compound & symmetry & case & functional & remark & volume [Å³ per atom] & measured \\
\hline
barium palladium platinum telluride Ba$_4$Pd$_3$PtTe$_4$ & C2, #5 & - & SevenNet-l3i5 (machine-learned potential) & - & 30 & - \\
zinc-blende BeS & - & under biaxial strain of +2% in the (110) plane & sX-LDA & - & 14 & - \\
intermetallic Zn$_4$Cu & I4/mmm, #139 & - & DFT (PBEsol) & - & 13 & - \\
potassium calcium cadmium antimonide K$_2$CaCdSb$_2$ & P$\bar{4}$m2, #115 & -1.2% uniaxial strain parallel to [100] & r2SCAN+rVV10+SOC & - & 34 & - \\
sodium strontium lead bromide Na$_2$SrPbBr$_6$ & R3, #146 & - & DFT (r2SCAN) & - & 34 & - \\
Ir1 Rh2 S6 Te3 & C2/m, #12 & - & hybrid DFT (HSE06) & - & 21 & - \\
intermetallic Y$_3$RuAu$_2$ & P4/mmm, #123 & - & SevenNet-0 (machine-learned potential) & - & 22 & - \\
intermetallic CoPdCu & Imm2, #44 & - & hybrid DFT (HSE06) & doubtful: it relaxed to a cell whose proportions differ from the given one's by over 8% & 13 & - \\
zinc-blende GaN & F-43m & at 8 GPa & PET-OMat-S (machine-learned potential) & - & 11 & GaN (P63mc) at ambient pressure: volume 11.52 Å³/atom (diffraction) \\
zirconium molybdenum vanadium nitride ZrMo$_4$VN$_6$ & R3, #146 & - & vdW-DF2 & - & 11 & - \\
CaMg3Se4 & Cm & - & DFT-LDA & - & 28 & - \\
ordered LiCd$_{0.5}$Zn$_{0.5}$As & R3m, #160 & - & DFT (r2SCAN) & - & 19 & - \\
potassium calcium cadmium arsenide KCa$_2$Cd$_2$As$_3$ & R$\bar{3}$m, #166 & - & SevenNet-l3i5 (machine-learned potential) & - & 30 & - \\
CdP2 & Pna21 & - & r2SCAN+D3(BJ) & - & 23 & volume 23.07 Å³/atom (diffraction) \\
calcium zinc gallium silicide CaZn$_2$GaSi & I4mm, #107 & - & DFT (PBEsol) & - & 18 & - \\
PbMoSe4 & I41/a & - & PET-OMat-S (machine-learned potential) & - & 29 & - \\